DFT results

GaBr3 (space group P21/c) | HSEsol | V/N 34.9 Å3/atom; vs measured: volume = 32.76 Å³/atom (diffraction)
bcc Nb | OFR2 | compressional wave velocity v<sub>p</sub> 5.02 km/s | transverse elastic wave velocity 1.82 km/s | Debye temperature T<sub>D</sub> 231 K; vs measured: longitudinal speed of sound = 4.92 km/s (polycrystal, 293 K), transverse speed of sound = 2.149 km/s (cubic, 0 K), Debye temperature = 277 K (from elastic constants, T to 0 K)